Relaxed structures from a DFT study of Ni on Ti's site in TiO2 (I41/amd)

They can include metastable forms and reference structures, such as a clean host or a free molecule. Learned potentials proposed many of the starting structures, and made any amorphous part.

A periodic cell (NiO48Ti23, charge +4, atomic moments summing to 3.6 μB), relaxed in r2SCAN with forces of up to 0.28 eV/Å left:
72
Lattice="0 0 9.58 -7.5551 7.5551 0 -9.4438 -1.8888 4.79" pbc="T T T"
Ti -3.874 2.844 1.171
Ti -7.512 6.409 1.272
O -5.726 2.851 1.612
O -9.378 6.794 1.588
O -7.616 2.691 3.197
O -3.821 2.837 3.177
O -7.533 6.518 3.219
O -11.284 6.604 3.157
Ti -5.611 -0.973 3.577
Ti -5.739 2.799 3.606
Ti -9.502 2.973 3.562
Ti -9.413 6.681 3.579
O -9.618 0.935 3.986
O -5.569 0.921 3.964
O -1.755 1.004 3.987
O -13.212 4.713 3.988
O -5.671 4.673 4.028
O -9.44 4.762 4.01
O -5.648 -0.961 5.568
O -13.217 2.822 5.578
O -5.845 2.765 5.597
O -9.413 2.866 5.582
O -9.461 6.67 5.572
O -8.876 -0.604 5.874
Ti -5.462 0.899 5.912
Ti -1.818 1.005 5.959
Ni -9.636 1.137 5.993
Ti -13.206 4.704 5.988
Ti -5.685 4.656 5.996
Ti -9.453 4.824 6.015
O -7.904 0.368 6.09
O -11.37 0.908 6.399
O -3.722 0.978 6.365
O -15.095 4.704 6.407
O -11.321 4.709 6.396
O -7.569 4.776 6.425
O -5.779 0.932 7.813
O -1.873 1.045 8.016
O -9.433 1.116 7.979
O -13.213 4.715 7.983
O -5.706 4.738 8.002
O -9.44 4.822 7.992
Ti -11.474 1.003 8.411
Ti -3.776 0.972 8.394
Ti -15.085 4.664 8.398
Ti -7.582 4.718 8.372
Ti -11.338 4.768 8.381
Ti -7.511 0.892 8.493
O -7.626 -0.971 8.784
O -7.646 2.818 8.752
O -3.876 2.829 8.772
O -11.291 2.854 8.777
O -11.348 6.65 8.762
O -7.547 6.72 8.949
O -3.838 0.959 10.34
O -7.528 0.909 10.355
O -11.343 0.972 10.366
O -15.086 4.689 10.388
O -11.299 4.746 10.371
O -7.592 4.668 10.402
Ti -7.46 -1.043 10.778
Ti -7.611 2.762 10.803
Ti -11.367 2.87 10.777
Ti -11.268 6.631 10.767
O -9.411 -0.979 11.201
O -5.635 -0.962 11.169
O -13.245 2.795 11.184
O -9.472 2.85 11.189
O -7.53 -0.879 12.773
O -11.352 2.789 12.782
Ti -9.393 -0.991 13.064
Ti -13.267 2.839 13.174

A periodic cell (NiO48Ti23, charge +4), relaxed in r2SCAN with forces of up to 0.52 eV/Å left:
72
Lattice="0 0 9.58 -7.5551 7.5551 0 -9.4438 -1.8888 4.79" pbc="T T T"
Ti -3.838 2.846 1.163
Ti -7.528 6.431 1.275
O -5.694 2.854 1.599
O -9.398 6.786 1.603
O -7.574 2.737 3.202
O -3.761 2.831 3.163
O -7.542 6.513 3.239
O -11.302 6.578 3.175
Ti -5.644 -0.962 3.568
Ti -5.693 2.82 3.585
Ti -9.478 2.879 3.607
Ti -9.431 6.66 3.594
O -5.571 0.93 3.95
O -1.796 0.971 3.989
O -13.212 4.724 3.989
O -9.431 4.715 4.013
O -5.633 4.69 4.016
O -9.624 0.93 4.133
O -5.665 -0.954 5.573
O -13.222 2.832 5.573
O -5.827 2.784 5.583
O -9.431 2.855 5.616
O -9.464 6.644 5.585
O -8.88 -0.659 5.903
Ti -5.485 0.916 5.911
Ti -1.83 0.988 5.963
Ni -9.577 1.096 5.97
Ti -13.215 4.702 5.992
Ti -5.678 4.663 5.996
Ti -9.461 4.798 6.028
O -7.878 0.322 6.061
O -11.338 0.899 6.365
O -3.75 0.984 6.351
O -15.101 4.696 6.408
O -11.335 4.724 6.398
O -7.57 4.75 6.422
O -5.831 0.949 7.793
O -9.423 1.135 7.822
O -1.922 0.962 7.985
O -13.22 4.719 7.985
O -9.442 4.808 8
O -5.692 4.789 7.992
Ti -7.607 0.919 8.437
Ti -11.363 0.992 8.351
Ti -3.778 0.959 8.391
Ti -15.088 4.694 8.406
Ti -11.343 4.748 8.4
Ti -7.565 4.718 8.379
O -7.613 -0.967 8.788
O -3.856 2.834 8.76
O -11.34 2.857 8.789
O -7.555 2.861 8.787
O -11.387 6.637 8.773
O -7.565 6.761 8.965
O -7.589 0.924 10.325
O -11.305 0.958 10.346
O -3.825 0.958 10.338
O -15.11 4.699 10.396
O -11.287 4.743 10.387
O -7.607 4.693 10.42
Ti -7.488 -1.018 10.779
Ti -11.348 2.849 10.772
Ti -7.59 2.771 10.795
Ti -11.281 6.625 10.769
O -9.429 -0.929 11.234
O -5.651 -0.941 11.165
O -13.236 2.776 11.176
O -9.456 2.808 11.211
O -7.541 -0.894 12.773
O -11.349 2.851 12.78
Ti -9.427 -0.903 13.12
Ti -13.248 2.849 13.161

A periodic cell (NiO96Ti47, charge +4, atomic moments summing to 3.6 μB), relaxed in r2SCAN:
144
Lattice="0 -7.5551 9.58 0 7.5551 9.58 -11.3326 -7.5551 0" pbc="T T T"
O -3.701 -2.814 0.792
Ti -7.349 -4.745 1.112
O -5.621 -4.683 1.556
O -1.842 -0.778 1.597
O -7.663 -4.725 3.033
O -11.326 -8.596 3.225
O -3.798 -4.723 3.183
O -3.764 -0.928 3.17
Ti -9.423 -8.521 3.611
Ti -5.641 -4.721 3.608
Ti -1.892 -0.904 3.594
Ti -9.389 -4.747 3.752
O -9.558 -6.617 4.001
O -5.716 -6.601 3.981
O -5.705 -2.844 3.98
O -1.921 -2.818 3.99
O -1.779 0.987 3.981
O -9.415 -8.51 5.596
O -9.361 -4.725 5.6
O -5.679 -4.722 5.553
O -1.853 -4.709 5.584
O -5.649 -0.954 5.558
O -1.917 -0.915 5.571
O -1.934 2.856 5.59
Ti -9.446 -10.423 5.989
Ti -9.435 -6.674 6.024
Ti -5.69 -6.62 5.979
Ti -9.441 -2.788 6.021
Ti -5.679 -2.822 5.979
Ti -1.918 -2.811 5.96
Ti -5.631 0.933 5.962
Ti -1.883 0.962 5.994
O -11.328 -6.574 6.396
O -7.557 -6.624 6.395
O -3.781 -6.599 6.392
O -7.563 -2.834 6.393
O -3.784 -2.835 6.388
O -0.012 -2.756 6.373
O -3.769 0.959 6.38
O -0.004 4.72 6.418
O -9.48 -10.512 7.986
O -9.449 -6.624 7.98
O -5.676 -6.617 7.97
O -1.879 -6.515 7.998
O -1.894 -2.881 7.976
O -9.461 -2.774 7.983
O -5.676 -2.82 7.971
O -5.654 0.917 7.959
O -1.885 0.963 7.969
O -1.88 4.781 7.984
Ti -0.027 -2.711 8.316
Ti -7.576 -10.4 8.373
Ti -7.552 -6.625 8.4
Ti -3.806 -6.604 8.386
Ti -7.552 -2.837 8.389
Ti -3.797 -2.82 8.377
Ti -7.525 0.921 8.362
Ti -3.779 0.947 8.38
Ti -0.008 0.99 8.357
Ti -0.016 4.723 8.37
O -7.576 -8.527 8.791
O -3.755 -8.479 8.779
O -0.158 -4.751 8.751
O -11.326 -4.687 8.795
O -7.575 -4.73 8.784
O -3.823 -4.713 8.786
O -7.569 -0.943 8.784
O -3.76 -0.943 8.781
O -0.009 -0.923 8.778
O -3.769 2.846 8.784
O -0.004 6.716 8.937
O -11.295 -10.371 10.345
O -7.707 -10.442 10.375
O -7.549 -6.629 10.372
O -3.82 -6.6 10.369
O -7.575 -2.838 10.367
O -3.759 -2.832 10.37
O -7.555 0.939 10.363
O -3.77 0.95 10.364
O -0.011 0.944 10.359
O -0.029 4.692 10.415
O -10.771 -13.831 10.681
Ti -3.863 -4.714 10.733
Ti -3.688 2.841 10.742
O -9.791 -12.854 10.838
Ti -7.556 -8.529 10.769
Ti -3.762 -8.485 10.774
Ti -11.313 -4.788 10.814
Ti -7.57 -4.735 10.758
Ni -0.192 -4.548 10.772
Ti -7.545 -0.958 10.776
Ti -3.782 -0.937 10.769
Ti -0.003 -0.916 10.817
Ti -11.315 -1.13 10.866
O -5.667 -8.556 11.16
O -9.451 -8.48 11.181
O -9.451 -4.733 11.188
O -5.69 -4.706 11.182
O -1.914 -4.75 11.19
O -5.667 -0.956 11.177
O -1.887 -0.962 11.182
O -9.445 -0.938 11.194
O -1.874 2.818 11.2
O -11.304 -12.132 12.779
O -7.559 -8.532 12.76
O -7.566 -4.729 12.764
O -3.796 -4.709 12.764
O -7.56 -0.93 12.768
O -3.78 -0.94 12.765
O -0.005 -0.899 12.763
O -0.003 2.827 12.776
Ti -9.439 -8.495 13.15
Ti -5.669 -8.505 13.151
Ti -9.447 -4.723 13.176
Ti -5.72 -4.716 13.195
Ti -2.011 -4.692 13.227
Ti -5.666 -0.949 13.173
Ti -1.905 -0.928 13.166
Ti -1.896 2.857 13.191
O -9.545 -10.406 13.55
O -9.427 -6.617 13.579
O -5.667 -6.615 13.563
O -9.425 -2.846 13.591
O -5.681 -2.831 13.586
O -1.83 -2.823 13.566
O -1.911 0.956 13.585
O -9.415 -8.513 15.151
O -9.479 -4.738 15.166
O -5.686 -4.723 15.162
O -5.655 -0.939 15.157
O -1.925 -0.939 15.16
Ti -9.378 -6.613 15.537
Ti -1.945 0.959 15.536
Ti -5.672 -2.829 15.574
Ti -1.906 -2.801 15.588
O -11.33 -6.72 15.949
O -7.544 -6.646 15.959
O -7.569 -2.831 15.984
O -3.784 -2.839 15.981
O -9.439 -6.504 17.551
O -5.673 -2.804 17.571
Ti -11.314 -6.667 17.793
Ti -3.799 -2.811 17.966
O -7.451 -4.738 18.33

A periodic cell (NiO48Ti23, charge +4, net moment 4 μB), relaxed in HSE06 with forces of up to 0.13 eV/Å left:
72
Lattice="0 0 9.58 -7.5551 7.5551 0 -9.4438 -1.8888 4.79" pbc="T T T"
Ti -3.877 2.854 1.167
Ti -7.52 6.351 1.283
O -5.718 2.848 1.638
O -9.387 6.744 1.589
O -11.295 6.637 3.148
O -7.619 2.714 3.192
O -3.838 2.851 3.204
O -7.541 6.53 3.2
Ti -5.615 -0.967 3.582
Ti -5.766 2.809 3.617
Ti -9.52 3.029 3.554
Ti -9.424 6.713 3.567
O -9.606 0.915 3.962
O -5.587 0.93 3.986
O -1.775 1.009 3.992
O -13.219 4.724 4.003
O -5.698 4.684 4.039
O -9.461 4.782 3.982
O -9.428 2.905 5.537
O -9.456 6.664 5.546
O -5.654 -0.947 5.562
O -13.229 2.831 5.566
O -5.798 2.773 5.596
O -8.856 -0.596 5.908
Ti -5.405 0.908 5.904
Ti -1.81 1.005 5.941
Ni -9.688 1.194 5.98
Ti -13.211 4.711 5.988
Ti -5.675 4.657 6
Ti -9.462 4.834 6.019
O -7.934 0.33 6.06
O -11.405 0.919 6.442
O -3.701 0.957 6.374
O -15.107 4.702 6.414
O -11.33 4.731 6.408
O -7.569 4.76 6.434
O -5.771 0.936 7.802
O -1.864 1.039 7.994
O -9.407 1.113 8.006
O -13.224 4.72 7.969
O -5.701 4.724 7.991
O -9.444 4.797 7.97
Ti -7.579 4.661 8.348
Ti -11.525 1.021 8.412
Ti -3.72 0.969 8.418
Ti -15.089 4.666 8.392
Ti -11.349 4.765 8.382
Ti -7.459 0.89 8.528
O -7.619 -0.968 8.806
O -7.644 2.806 8.773
O -3.851 2.833 8.796
O -11.319 2.855 8.792
O -11.337 6.645 8.775
O -7.548 6.712 8.961
O -3.822 0.958 10.331
O -7.474 0.911 10.365
O -11.348 0.971 10.367
O -7.571 4.646 10.392
O -15.068 4.686 10.375
O -11.31 4.747 10.357
Ti -7.439 -1.065 10.779
Ti -7.605 2.753 10.824
Ti -11.366 2.87 10.776
Ti -11.271 6.621 10.764
O -9.413 -1.03 11.193
O -5.633 -0.984 11.183
O -13.247 2.807 11.199
O -9.469 2.858 11.186
O -7.535 -0.884 12.753
O -11.353 2.818 12.762
Ti -9.394 -1.042 13.03
Ti -13.264 2.85 13.172

A periodic cell (NiO48Ti23, charge -2, net moment 2 μB), relaxed in HSE06 with forces of up to 0.16 eV/Å left:
72
Lattice="0 0 9.58 -7.5551 7.5551 0 -9.4438 -1.8888 4.79" pbc="T T T"
Ti -3.74 2.826 1.216
Ti -7.56 6.648 1.178
O -5.685 2.836 1.629
O -9.454 6.599 1.612
O -7.561 2.847 3.175
O -3.803 2.835 3.198
O -11.337 6.613 3.174
O -7.553 6.624 3.174
Ti -5.672 -0.938 3.593
Ti -9.44 2.788 3.623
Ti -5.663 2.833 3.585
Ti -9.441 6.607 3.6
O -9.442 0.944 3.899
O -5.676 0.943 4.012
O -1.907 0.95 4.008
O -13.218 4.72 4.009
O -9.446 4.747 3.987
O -5.669 4.726 4.01
O -9.447 -1.021 5.543
O -9.444 2.908 5.544
O -5.659 -0.952 5.566
O -13.237 2.84 5.566
O -5.658 2.843 5.573
O -9.446 6.629 5.555
Ni -9.444 0.944 5.988
Ti -5.703 0.949 6.007
Ti -1.89 0.943 5.988
Ti -13.221 4.721 5.987
Ti -9.437 4.683 5.968
Ti -5.665 4.723 5.986
O -11.409 0.945 6.434
O -7.479 0.946 6.433
O -3.76 0.949 6.42
O -15.103 4.713 6.41
O -11.34 4.739 6.409
O -7.546 4.744 6.402
O -5.639 0.936 7.988
O -1.882 0.923 7.966
O -13.22 4.717 7.965
O -9.444 4.699 7.963
O -5.661 4.706 7.963
O -9.443 0.941 8.078
Ti -11.289 0.939 8.353
Ti -7.598 0.949 8.352
Ti -3.781 0.944 8.377
Ti -15.116 4.73 8.384
Ti -11.327 4.714 8.383
Ti -7.558 4.723 8.389
O -7.535 -0.953 8.802
O -11.344 2.841 8.802
O -7.531 2.827 8.797
O -3.757 2.834 8.803
O -11.318 6.605 8.801
O -7.545 6.585 8.777
O -7.561 4.704 10.345
O -7.551 0.939 10.377
O -3.797 0.934 10.364
O -11.344 0.95 10.377
O -15.106 4.722 10.356
O -11.345 4.723 10.355
Ti -7.573 -0.924 10.778
Ti -11.314 2.812 10.778
Ti -7.554 2.835 10.777
Ti -11.332 6.608 10.778
O -9.438 -0.948 11.179
O -5.666 -0.947 11.201
O -13.224 2.845 11.199
O -9.451 2.843 11.179
O -7.546 -0.963 12.753
O -11.341 2.843 12.753
Ti -9.448 -0.904 13.202
Ti -13.216 2.827 13.172

A periodic cell (NiO48Ti23, charge -4), relaxed in HSE06 with forces of up to 0.23 eV/Å left:
72
Lattice="0 0 9.58 -7.5551 7.5551 0 -9.4438 -1.8888 4.79" pbc="T T T"
Ti -3.753 2.829 1.209
Ti -7.58 6.655 1.162
O -5.647 2.83 1.606
O -9.433 6.596 1.601
O -7.539 2.844 3.157
O -3.797 2.833 3.182
O -11.324 6.61 3.162
O -7.546 6.639 3.168
Ti -5.67 -0.956 3.576
Ti -9.437 2.741 3.603
Ti -5.65 2.826 3.567
Ti -9.434 6.585 3.594
O -9.442 0.944 3.812
O -5.678 0.943 3.999
O -1.911 0.943 4.006
O -13.218 4.731 3.996
O -5.667 4.72 3.997
O -9.427 4.755 3.977
O -9.432 -0.994 5.524
O -9.458 2.889 5.521
O -5.674 -0.948 5.56
O -13.22 2.846 5.556
O -5.67 2.831 5.562
O -9.46 6.609 5.558
Ni -9.448 0.97 6.042
Ti -5.712 0.964 5.999
Ti -1.892 0.964 5.979
Ti -13.234 4.726 5.978
Ti -9.44 4.7 5.958
Ti -5.666 4.736 5.984
O -11.364 0.946 6.427
O -3.795 0.942 6.403
O -7.533 0.951 6.424
O -15.101 4.709 6.394
O -11.35 4.735 6.401
O -7.566 4.732 6.394
O -1.898 0.937 7.958
O -5.665 0.965 7.976
O -13.236 4.726 7.956
O -9.463 4.712 7.963
O -5.67 4.73 7.956
O -9.447 0.945 8.15
Ti -11.255 0.931 8.351
Ti -7.554 0.947 8.357
Ti -3.762 0.935 8.364
Ti -15.102 4.727 8.376
Ti -11.304 4.706 8.374
Ti -7.543 4.715 8.378
O -7.528 -0.957 8.792
O -11.361 2.834 8.79
O -7.546 2.829 8.786
O -3.768 2.843 8.786
O -11.343 6.607 8.785
O -7.577 6.592 8.763
O -7.535 4.721 10.343
O -11.344 0.94 10.385
O -7.534 0.94 10.379
O -3.775 0.945 10.353
O -15.103 4.708 10.351
O -11.331 4.725 10.353
Ti -7.585 -0.921 10.774
Ti -11.332 2.832 10.771
Ti -7.586 2.842 10.767
Ti -11.353 6.612 10.767
O -9.431 2.848 11.148
O -9.447 -0.973 11.154
O -5.654 -0.961 11.185
O -13.225 2.836 11.183
O -7.546 -0.973 12.742
O -11.327 2.855 12.738
Ti -9.444 -0.931 13.181
Ti -13.208 2.811 13.154

A periodic cell (NiO48Ti23, charge -4, net moment 2 μB), relaxed in HSE06 with forces of up to 0.21 eV/Å left:
72
Lattice="0 0 9.58 -7.5551 7.5551 0 -9.4438 -1.8888 4.79" pbc="T T T"
Ti -3.755 2.825 1.204
Ti -7.573 6.642 1.168
O -5.661 2.83 1.613
O -9.436 6.587 1.609
O -7.554 2.837 3.147
O -3.807 2.824 3.204
O -11.315 6.624 3.189
O -7.547 6.636 3.166
Ti -5.671 -0.959 3.596
Ti -9.442 2.778 3.591
Ti -5.65 2.821 3.571
Ti -9.437 6.597 3.596
O -9.442 0.942 3.882
O -5.679 0.947 4.009
O -1.891 0.956 4.007
O -5.68 4.718 3.973
O -13.216 4.771 4.024
O -9.42 4.758 3.964
O -9.442 -1.015 5.536
O -9.474 2.907 5.513
O -9.472 6.619 5.549
O -5.664 -0.931 5.588
O -13.23 2.842 5.58
O -5.666 2.839 5.559
Ni -9.446 0.949 5.975
Ti -5.698 0.964 6
Ti -1.881 0.958 5.99
Ti -13.226 4.727 5.976
Ti -9.441 4.694 5.954
Ti -5.668 4.74 5.969
O -11.403 0.936 6.435
O -7.49 0.964 6.426
O -3.778 0.96 6.427
O -15.104 4.714 6.394
O -11.352 4.743 6.399
O -7.581 4.739 6.364
O -9.464 4.705 7.946
O -5.715 4.726 7.924
O -5.651 0.936 7.993
O -1.895 0.923 7.98
O -13.226 4.72 7.965
O -9.446 0.947 8.074
Ti -11.268 0.935 8.342
Ti -7.568 0.949 8.349
Ti -3.775 0.951 8.386
Ti -15.107 4.723 8.371
Ti -11.314 4.711 8.375
Ti -7.534 4.725 8.364
O -7.538 -0.951 8.77
O -11.35 2.837 8.778
O -7.544 2.835 8.759
O -3.764 2.784 8.824
O -11.332 6.594 8.807
O -7.572 6.591 8.762
O -7.532 0.981 10.341
O -15.11 4.682 10.33
O -7.535 4.718 10.322
O -3.784 0.92 10.387
O -11.341 0.95 10.372
O -11.325 4.712 10.35
Ti -7.572 -0.931 10.771
Ti -11.328 2.821 10.776
Ti -7.565 2.824 10.753
Ti -11.354 6.604 10.785
O -9.427 2.84 11.133
O -9.487 -0.959 11.187
O -5.623 -0.972 11.212
O -13.22 2.838 11.163
O -11.282 2.855 12.714
O -7.554 -0.96 12.765
Ti -9.446 -0.917 13.186
Ti -13.214 2.823 13.161

A periodic cell (NiO48Ti23, charge -4, net moment 2 μB), relaxed in HSE06 with forces of up to 0.15 eV/Å left:
72
Lattice="0 0 9.58 -7.5551 7.5551 0 -9.4438 -1.8888 4.79" pbc="T T T"
Ti -3.758 2.834 1.22
Ti -7.574 6.65 1.177
O -5.675 2.827 1.625
O -9.443 6.596 1.601
O -7.556 2.841 3.174
O -3.808 2.837 3.202
O -11.32 6.614 3.171
O -7.55 6.631 3.17
Ti -5.666 -0.958 3.589
Ti -9.443 2.772 3.621
Ti -5.66 2.818 3.585
Ti -9.439 6.596 3.6
O -9.443 0.942 3.893
O -5.681 0.95 4.017
O -1.899 0.953 4.009
O -13.224 4.722 4.011
O -5.674 4.722 4.011
O -9.439 4.755 3.979
O -9.438 -1.015 5.548
O -9.455 2.913 5.541
O -5.666 -0.951 5.576
O -13.229 2.841 5.578
O -5.661 2.838 5.582
O -9.45 6.622 5.557
Ni -9.448 0.949 5.986
Ti -5.7 0.965 6.007
Ti -1.895 0.965 5.987
Ti -13.231 4.731 5.988
Ti -9.443 4.703 5.967
Ti -5.671 4.739 5.993
O -11.408 0.945 6.435
O -7.49 0.947 6.433
O -3.772 0.942 6.417
O -15.104 4.707 6.403
O -11.347 4.736 6.406
O -7.558 4.735 6.395
O -5.645 0.947 7.993
O -1.886 0.936 7.97
O -13.232 4.732 7.97
O -9.449 4.713 7.963
O -5.674 4.714 7.962
O -9.447 0.952 8.084
Ti -11.273 0.937 8.351
Ti -7.561 0.937 8.353
Ti -3.759 0.936 8.375
Ti -15.103 4.719 8.385
Ti -11.312 4.704 8.383
Ti -7.545 4.706 8.384
O -7.548 -0.953 8.8
O -11.349 2.836 8.799
O -7.552 2.824 8.795
O -3.761 2.829 8.809
O -11.329 6.613 8.804
O -7.554 6.583 8.777
O -11.338 0.947 10.387
O -7.544 0.941 10.384
O -3.78 0.939 10.374
O -15.101 4.719 10.36
O -11.332 4.723 10.362
O -7.549 4.706 10.35
Ti -7.581 -0.916 10.781
Ti -11.333 2.83 10.781
Ti -7.575 2.843 10.782
Ti -11.347 6.617 10.778
O -9.442 -0.961 11.167
O -5.656 -0.958 11.187
O -13.222 2.836 11.189
O -9.439 2.835 11.164
O -7.55 -0.956 12.751
O -11.33 2.846 12.752
Ti -9.432 -0.932 13.193
Ti -13.207 2.818 13.172

A periodic cell (NiO48Ti23, charge +4), relaxed in HSE06 with forces of up to 0.42 eV/Å left:
72
Lattice="0 0 9.58 -7.5551 7.5551 0 -9.4438 -1.8888 4.79" pbc="T T T"
Ti -3.833 2.882 1.177
Ti -7.549 6.291 1.286
O -5.672 2.795 1.61
O -9.402 6.744 1.577
O -11.317 6.643 3.145
O -7.592 2.687 3.197
O -3.791 2.839 3.153
O -7.559 6.53 3.187
Ti -9.466 3.094 3.546
Ti -5.628 -0.925 3.565
Ti -5.707 2.833 3.591
Ti -9.449 6.759 3.577
O -5.65 0.944 4.007
O -1.849 1.012 3.962
O -5.684 4.702 3.972
O -13.206 4.754 3.979
O -9.443 4.781 3.961
O -9.437 -0.213 4.88
O -5.713 -0.912 5.543
O -9.446 2.813 5.482
O -9.53 6.631 5.54
O -5.675 2.838 5.559
O -13.286 2.863 5.563
O -9.428 -0.819 5.936
Ti -5.66 0.956 5.949
Ti -1.962 1.041 5.913
Ti -5.632 4.704 5.969
Ti -13.231 4.757 5.955
Ti -9.492 4.831 6.044
Ni -9.453 1.288 6.339
O -3.776 0.988 6.37
O -11.355 4.744 6.381
O -7.552 4.743 6.405
O -15.16 4.8 6.352
O -7.625 1.022 6.454
O -11.252 1.083 6.463
O -1.795 1.04 7.896
O -9.461 4.689 7.928
O -5.656 4.724 7.943
O -13.245 4.752 7.921
O -5.63 0.939 7.951
O -9.442 1.271 8.056
Ti -7.512 4.58 8.299
Ti -7.439 0.934 8.363
Ti -3.743 1.005 8.38
Ti -11.452 1.083 8.393
Ti -15.097 4.697 8.375
Ti -11.373 4.781 8.371
O -7.557 -0.937 8.74
O -7.446 2.814 8.823
O -11.444 2.905 8.823
O -3.763 2.858 8.792
O -11.29 6.654 8.772
O -7.568 6.497 8.861
O -7.645 0.902 10.342
O -3.719 0.996 10.327
O -15.02 4.704 10.312
O -11.289 0.989 10.353
O -7.568 4.602 10.444
O -11.295 4.781 10.361
Ti -7.441 -0.981 10.672
Ti -11.285 6.659 10.736
Ti -7.576 2.688 10.827
Ti -11.344 2.903 10.784
O -9.44 -1.202 10.958
O -5.65 -0.89 11.166
O -13.205 2.85 11.199
O -9.455 2.882 11.204
Ti -9.422 -1.41 12.727
O -7.623 -0.916 12.687
O -11.311 2.789 12.778
Ti -13.212 2.867 13.165

A periodic cell (NiO48Ti23, charge +4), relaxed in HSE06 with forces of up to 0.23 eV/Å left:
72
Lattice="0 0 9.58 -7.5551 7.5551 0 -9.4438 -1.8888 4.79" pbc="T T T"
Ti -3.893 2.896 1.149
Ti -7.541 6.24 1.277
O -5.686 2.797 1.568
O -9.397 6.675 1.569
O -3.835 2.822 3.121
O -11.328 6.687 3.14
O -7.609 2.715 3.158
O -7.549 6.546 3.172
Ti -9.485 3.138 3.518
Ti -9.437 6.774 3.533
Ti -5.624 -0.928 3.56
Ti -5.749 2.826 3.572
O -1.86 1.032 3.943
O -9.459 4.842 3.884
O -5.688 0.946 4.006
O -5.694 4.686 3.96
O -13.207 4.759 3.973
O -9.416 -0.214 4.991
O -9.418 2.898 5.359
O -5.671 2.834 5.538
O -13.266 2.86 5.547
O -9.523 6.645 5.5
O -5.767 -0.907 5.551
Ti -5.671 0.972 5.937
Ti -1.983 1.034 5.906
Ti -13.229 4.762 5.949
O -9.419 -0.776 6.039
Ti -5.652 4.7 5.96
Ti -9.492 4.847 5.96
O -3.79 0.959 6.355
O -15.146 4.718 6.357
O -11.349 4.774 6.355
O -7.559 4.753 6.384
O -7.648 1.163 6.557
O -11.149 1.266 6.578
Ni -9.412 1.713 6.672
O -1.785 1.058 7.872
O -9.46 4.649 7.881
O -13.218 4.725 7.92
O -5.684 4.684 7.945
O -5.575 0.916 7.967
O -9.427 0.989 8.274
Ti -7.541 4.574 8.288
Ti -15.085 4.669 8.339
Ti -7.324 0.877 8.416
Ti -11.54 1.05 8.419
Ti -3.679 0.988 8.386
Ti -11.349 4.774 8.356
O -7.523 -0.976 8.733
O -7.588 2.769 8.795
O -11.357 2.887 8.821
O -3.761 2.859 8.781
O -11.244 6.649 8.766
O -7.584 6.505 8.863
O -3.663 1 10.324
O -15.016 4.678 10.304
O -11.319 4.774 10.346
O -7.546 0.863 10.368
O -11.381 0.98 10.382
O -7.568 4.566 10.398
Ti -7.431 -1.03 10.688
Ti -11.279 6.646 10.737
Ti -7.63 2.657 10.799
Ti -11.368 2.901 10.776
O -9.437 -1.22 10.959
O -5.633 -0.925 11.16
O -9.472 2.821 11.157
O -13.227 2.856 11.194
Ti -9.413 -1.392 12.724
O -7.619 -0.938 12.67
O -11.327 2.825 12.755
Ti -13.222 2.862 13.157

A periodic cell (NiO48Ti23, charge -1, net moment 3 μB), relaxed in HSE06 with forces of up to 0.16 eV/Å left:
72
Lattice="0 0 9.58 -7.5551 7.5551 0 -9.4438 -1.8888 4.79" pbc="T T T"
Ti -3.751 2.821 1.199
Ti -7.556 6.648 1.196
O -5.68 2.831 1.633
O -9.444 6.598 1.623
O -7.558 2.833 3.181
O -3.796 2.82 3.206
O -11.328 6.602 3.181
O -7.551 6.603 3.182
Ti -5.661 -0.951 3.596
Ti -9.447 2.776 3.628
Ti -5.686 2.833 3.594
Ti -9.437 6.588 3.613
O -9.434 0.937 3.965
O -5.671 0.938 4.018
O -1.877 0.94 4.012
O -13.212 4.714 4.012
O -9.438 4.713 4.021
O -5.667 4.723 4.014
O -9.447 -0.96 5.571
O -5.643 -0.958 5.568
O -13.246 2.832 5.568
O -9.442 2.833 5.572
O -5.656 2.836 5.574
O -9.449 6.604 5.571
Ti -5.683 0.938 5.99
Ti -1.88 0.93 5.989
Ti -13.216 4.713 5.992
Ti -9.431 4.67 5.987
Ti -5.661 4.716 5.991
Ni -9.439 0.938 6.082
O -11.406 0.944 6.43
O -7.473 0.941 6.431
O -3.756 0.944 6.424
O -15.103 4.728 6.416
O -11.331 4.713 6.416
O -7.547 4.735 6.412
O -9.439 0.932 7.932
O -5.637 0.93 7.996
O -1.875 0.921 7.971
O -13.216 4.708 7.971
O -9.437 4.702 7.971
O -5.662 4.703 7.97
Ti -11.371 0.931 8.366
Ti -7.507 0.946 8.366
Ti -3.75 0.931 8.385
Ti -15.11 4.725 8.39
Ti -11.326 4.706 8.39
Ti -7.554 4.732 8.403
O -7.545 -0.947 8.801
O -11.322 2.82 8.802
O -7.543 2.823 8.802
O -3.753 2.824 8.808
O -11.308 6.595 8.804
O -7.54 6.604 8.811
O -11.346 0.938 10.368
O -7.545 0.936 10.368
O -3.791 0.928 10.364
O -15.104 4.719 10.362
O -11.34 4.711 10.362
O -7.555 4.713 10.361
Ti -7.563 -0.938 10.782
Ti -11.312 2.811 10.784
Ti -7.552 2.834 10.779
Ti -11.326 6.6 10.782
O -9.433 -0.94 11.198
O -5.659 -0.949 11.203
O -13.221 2.836 11.203
O -9.446 2.824 11.199
O -7.543 -0.963 12.757
O -11.335 2.825 12.757
Ti -9.433 -0.9 13.207
Ti -13.219 2.827 13.175
